Simulation summary

AM05 predicts that SrZrPd2 in P4/mmm (remark: doubtful) has a Fermi-surface average of vF of 4.018 10⁵ m/s.

HSE06 predicts that orthorhombic intermetallic Ti₃MoIr₂ in Cmmm (remark: doubtful: it includes the strain energy of another functional's geometry) has an E_f of -0.9 eV atom⁻¹.

PBEsol gives orthorhombic strontium bismuth molybdenum hydride (Sr₄BiMoH₄) in Cmmm a cell volume per atom of 22 Å³ per atom.

Experimentally, KH (Fm-3m) has a volume of 23.15 Å³/atom (diffraction). PET-OMAD-S (machine-learned potential) gives hexagonal potassium hydride (KH) in P6₃/mmc a cell volume per atom of 22 Å³ per atom.